compound & symmetry & case & experiment & functional & result \\
\hline
CaCu5-type Co$_{5}$Y & - & +1% uniaxial strain parallel to [11$\bar{2}$0] & unstrained Co5Y (P6/mmm): volume = 14.02 Å³/atom (diffraction) & PBEsol & volume per atom 13.1 Å³ per atom \\
cubic ZnCa$_{3}$O & Pm$\bar{3}$m & - & - & BEEF-vdW & bulk modulus B 44 GPa \\